Compound  Symmetry  Case  Method  Remark  Average volume per atom [Å³ per atom]  observed
VNb<sub>2</sub>TaO<sub>10</sub>  Pm, #6  pressurized to 6 GPa  PBE  -  12  -
TaNb3VN5  R3m  at 6 GPa  r2SCAN  -  10  -
Sr3ZrHfTiO9  Amm2  -1.5% biaxial strain in the (100) plane  PET-OMAD-S (machine-learned potential)  -  13  -
WZrSnTe<sub>6</sub>  P3m1, #156  -  rev-vdW-DF2  -  29  -
ordered Sc<sub>0.4</sub>Ga<sub>0.2</sub>Al<sub>0.4</sub>N  C2/m, #12  -  rev-vdW-DF2  -  10  -
MgLiP  P4/nmm, #129  -  PBE  -  19  -
Mo<sub>2</sub>W<sub>2</sub>Nb  Fmmm, #69  -  PBEsol  -  16  -
hexagonal close-packed molybdenum  -  -  r2SCAN  -  16  Mo (Im-3m): volume 15.57 Å³/atom (diffraction)
RuIr2Co2  I4/mmm  -  MACE-MPA-0 (machine-learned potential)  -  13  -
CuAu-ordered Ga<sub>0.5</sub>In<sub>0.5</sub>P  -  -  PBE+D3(BJ)  -  23  -
Co2Si-type dinickel germanide  -  -  PET-MAD-S 1.6 (machine-learned potential)  -  12  -
Al<sub>3</sub>B<sub>3</sub>N<sub>4</sub>P<sub>2</sub>  Amm2, #38  -  PBE+D3(BJ)  -  13  -
h-boron nitride  P6<sub>3</sub>/mmc, #194  uniaxially strained by -2.4% along [1-100]  rev-vdW-DF2  -  9  unstrained BN (P63/mmc): volume 9.04 Å³/atom (diffraction)
AlNaS<sub>2</sub>  I4<sub>1</sub>/amd, #141  -  PBE+D3  -  18  -
BAlAsSb  R3m  -  PBEsol  -  21  -
rubidium fluoride (RbF)  Fm-3m, #225  -  LDA  -  20  volume 22.43 Å³/atom (diffraction)
NiPtGe<sub>2</sub>  Pmc2<sub>1</sub>, #26  uniaxially strained by +2.4% along [010]  PET-OMat-S (machine-learned potential)  -  15  -
chalcopyrite CuAlSe2  I-42d  -  PBEsol  -  21  volume 21.54 Å³/atom (diffraction)
AgLaO<sub>2</sub>  P6<sub>3</sub>/mmc, #194  pressurized to 20 GPa  BLYP  -  17  -
NbWSi4  C2/m  -1% biaxial strain in the (001) plane  r2SCAN  -  14  -
ordered Cd<sub>0.5</sub>Zn<sub>0.5</sub>Ge<sub>2</sub>O<sub>5</sub>  Amm2, #38  biaxially strained by -0.8% in the (001) plane  PET-OMAD-S+D3(BJ) (machine-learned potential)  doubtful: it relaxed to a cell whose proportions differ from the given one's by over 8%  11  -
Bi<sub>3</sub>NiSr<sub>3</sub>  Cmce, #64  -  PBE  -  35  -
In6PAs4Sb  R3  -1% uniaxial strain along [1-100]  PBE  -  30  -
InNaSe<sub>2</sub>  R-3m, #166  uniaxially strained by +1.2% along [1-100]  revPBE+D3(BJ)  -  24  unstrained InNaSe2 (R-3m): volume 23.79 Å³/atom (diffraction)
WSiC<sub>2</sub>  P3m1, #156  P3m1 atomic arrangement with 12% mixed pairs  PBEsol  -  11  -
SnTiBa<sub>2</sub>O<sub>6</sub>  Fm-3m, #225  biaxially strained by +2.4% in the (001) plane  rigid-ion Morse (force field)  -  14  -
cubic strontium titanium oxide  -  -  revTPSS  -  12  volume 11.85 Å³/atom (diffraction)
NiCoSrF<sub>7</sub>  C2, #5  -  PBE+U  -  13  -
ThAu2Al2  P4/nmm  +1.5% biaxial strain in the (110) plane  PBEsol  -  20  -
rhombohedral lithium nickel dioxide  -  biaxially strained by +1.2% in the (0001) plane  PBEsol  -  8  -
MnCo  P4/mmm  -3% biaxial strain in the (110) plane  MEAM (force field)  -  11  -
Ni<sub>2</sub>Co<sub>2</sub>Ti<sub>3</sub>Si<sub>5</sub>  Pmm2, #25  biaxially strained by +2% in the (001) plane  MACE-MPA-0 (machine-learned potential)  -  14  -